First-principles data

At the DFT-r2SCAN level, ReGa2 in P6_3/mmc shows an enthalpy of formation of 0.31 eV per atom. At the DFT-PBEsol level, NbMo in Pm-3m shows an enthalpy of formation of -0.13 eV per atom. As measured, TiCu (P4/nmm) has a formation enthalpy of -22.2 kJ/mol, or -0.115 eV/atom (powder, calorimetry). According to DFT-PBEsol, TiCu in Pmma has an enthalpy of formation of -0.09 eV per atom. In experiments on AlB2 (P6/mmm), the formation enthalpy is -66.94 kJ/mol (298 K). According to DFT-PBEsol, AlB2 in P6/mmm has an enthalpy of formation of -0.07 eV per atom. According to PET-OMAD-S (machine-learned potential), B2 LuAu in Pm-3m has an enthalpy of formation of -0.86 eV per atom. In the lab, TiAg (P4/nmm) shows a formation enthalpy of -3.199 kJ/mol (powder, direct synthesis calorimetry). According to AM05, TiAg in P4/nmm has an enthalpy of formation of -0.08 eV per atom. According to DFT (LDA), WMoN in R3m has an enthalpy of formation of -0.62 eV per atom. According to SevenNet-0 (machine-learned potential), CuIr in P-3m1 has an enthalpy of formation of 0.08 eV per atom. At the SevenNet-0 (machine-learned potential) level, HfZrC2 in R-3m shows an enthalpy of formation of -0.93 eV per atom. At the DFT (LDA) level, KLaO2 in R-3m shows an enthalpy of formation of -2.92 eV per atom. At the PET-OMAD-S (machine-learned potential) level, YAlN2 in P3m1 shows an enthalpy of formation of -1.32 eV per atom. At the DFT-r2SCAN level, PdSiGe in I-4m2 shows an enthalpy of formation of 0.11 eV per atom. According to DFT-PBEsol, Pd3Cu3Sn2 in P-6m2 has an enthalpy of formation of -0.29 eV per atom. At the DFT-PBE level, BeZnS2 in P-4m2 shows an enthalpy of formation of -0.90 eV per atom. Measurements on CdTe (F-43m) find a formation enthalpy of -92.5 kJ/mol (single crystal, 298 K). At the MACE-MPA-0 (machine-learned potential) level, CdTe in P6_3/mmc shows an enthalpy of formation of -0.29 eV per atom. According to PET-OMat-S (machine-learned potential), KCuTe in P4/nmm has an enthalpy of formation of -0.52 eV per atom. At the DFT-r2SCAN level, InMgBi in P4/nmm shows an enthalpy of formation of -0.14 eV per atom. As measured, ScSb (Fm-3m) has a formation enthalpy of -224 kJ/mol (298 K, direct synthesis calorimetry). At the PET-OMAD-S (machine-learned potential) level, rock salt ScSb in Fm-3m shows an enthalpy of formation of -0.99 eV per atom. At the DFT-r2SCAN level, YLi2B2C in I4/mmm shows an enthalpy of formation of -0.27 eV per atom. At the PET-MAD-S 1.6 (machine-learned potential) level, HfWNb2N4 in P-6m2 shows an enthalpy of formation of -1.15 eV per atom. According to DFT-PBEsol, RuAgCu2 in I-4m2 has an enthalpy of formation of 0.46 eV per atom. At the DFT (LDA) level, Pt2Cu in P-3m1 shows an enthalpy of formation of -0.08 eV per atom. At the DFT-PBE level, YIr2Si2 in I4/mmm shows an enthalpy of formation of -1.07 eV per atom. According to DFT (LDA), RuCu in P-6m2 has an enthalpy of formation of 0.35 eV per atom.